Compound	Space group	Case	Method	Remark	Result	observed
ZnCa2SeO6	R-3	-	mTASK	-	calculated bandgap 2.70 eV	-
TiTaCu5Pt	Pmm2	-1.2% biaxial strain in the (001) plane	PET-MAD-S 1.6 (machine-learned potential)	-	total energy per atom referenced to zero strain 3.192 meV atom⁻¹; mean in-plane stress σ∥ (positive = tensile) -3.226 GPa	-
Al12Hf	Fm-3m	-	r²SCAN	-	enthalpy of formation 0.66 eV atom⁻¹	-
Y3TaS7	Cmcm	-	MACE-MPA-0 (machine-learned potential)	-	K0 77 GPa	-
AlCo2Mn	Fm-3m	-	r²SCAN	doubtful: the average over energy may be far from the value at the Fermi level itself, and can even change the other way	density of states N(E) averaged over approximately EF ± 0.4 eV 0.770 states/eV per atom	-
TiHf3C2S2	P-3m1	ε_biax = +2.4% in the (0001) plane	PBEsol	doubtful: the average over energy may be far from the value at the Fermi level itself, and can even change the other way	density of states N(E) averaged over approximately EF ± 0.4 eV 0.235 states/eV per atom	-
WTaB	P4/mbm	-	r²SCAN	-	elastic constant C33 498.7 GPa; elastic constant C44 179.4 GPa; VRH Poisson's ratio 0.239; vL (polycrystal) 5.800 km/s; speed of sound (shear waves, polycrystal) 3.396 km/s; Debye temperature from elastic wave velocities 477.8 K	-
NiCo3Ru3	I4mm	-	PBEsol+DMFT	-	largest local d moment surviving at long times in the paramagnet 0.535 μ_B; largest instantaneous d-shell magnetic moment 1.585 μ_B; quasiparticle mass enhancement 1/Z 1.701	-
Ag3CoC6N6	P-31m	-	r²SCAN	-	ρ 3.190 g/cm³; nearest-neighbor distance averaged over all atoms 1.368 angstrom	-
C15 Co2Ta	Fd-3m	-	PBEsol+DMFT	-	largest local d moment surviving at long times in the paramagnet 0.263 μ_B; largest instantaneous d-shell magnetic moment 1.499 μ_B; quasiparticle mass enhancement 1/Z 1.408	-
Ga2PAs	P3m1	constrained to the In2PAs lattice	TASK	-	calculated bandgap 0.27 eV	unstrained Ga2PAs (alloy, F-43m): band gap = 2.0 eV (300 K)
Mo8W2Nb	C2/m	-2.4% (010) biaxial strain, out-of-plane dimension fixed	r²SCAN	-	nearest-neighbor distance averaged over all atoms 2.684 angstrom; d_min(Nb–first shell) 2.711 angstrom; distance from niobium to the furthest atom in its first coordination sphere 2.721 angstrom	-
Co4EuAs3	P4/mmm	constrained to the EuCo4P3 lattice	HSE06	-	total magnetic moment per atom 0.90 μB per atom	-
ZrGeSi2O8	Pm	-	mTASK	-	electron band mass 0.82 m_0	-
CoNi3	P63/mmc	-	PBEsol	-	ρ 9.386 g/cm³; nearest-neighbor distance averaged over all atoms 2.441 angstrom; a 4.898 angstrom; c 4.003 angstrom; avg. NN distance at the Co site (12 neighbors) 2.448 angstrom	-
zinc blende cadmium selenide	-	under uniaxial strain of +0.75% in the [111] direction	DD-RSH-CAM	-	calculated direct band gap 1.553 eV	unstrained CdSe (zincblende, F-43m): band gap = 1.7 eV (300 K)
Li4SnSiS6	P1	+1.5% uniaxial strain along [100]	HSE06	-	distance from sulfur to the furthest atom in its first coordination sphere 2.600 angstrom; mean transverse strain ε_trans -0.440 %	-
Sn3Pb4S7	Imm2	[100] axis strained by -4.5%, remaining dimensions unchanged	HSE06	-	calculated bandgap 0.00 eV	-
tetragonal urea (CH4N2O)	-	pressure: 6 GPa	HSE06+D3	-	a 5.082 angstrom; c 4.562 angstrom; ρ 1.693 g/cm³; nearest-neighbor distance averaged over all atoms 1.075 angstrom; d_min(O–first shell) 1.271 angstrom; distance from oxygen to the furthest atom in its first coordination sphere 1.271 angstrom	CH4N2O (P-421m) at ambient pressure: a = 5.578, c = 4.686 Å (293 K, diffraction)
InAu2Fe	Pmmm	-	HSE06	-	density of states N(E) averaged over approximately EF ± 0.4 eV 0.279 states/eV per atom; maximum local spin moment 3.327 μ_B	-
Ti2NaO4	Fd-3m	-	WC	-	enthalpy of formation -3.00 eV atom⁻¹	-
cubic calcium titanate	-	-	WC	-	enthalpy of formation -3.20 eV atom⁻¹	CaTiO3 (Pnma): formation enthalpy = -1660.6 kJ/mol (298 K)
Mn2Ga2AlIn	Amm2	-	PBEsol	-	a 4.207 angstrom; b 5.355 angstrom; c 8.819 angstrom; ρ 6.538 g/cm³; nearest-neighbor distance averaged over all atoms 2.518 angstrom	-
C20H16Br2	P-1	ε_biax = +0.75% in the (001) plane	HISS	-	calculated bandgap 4.57 eV	-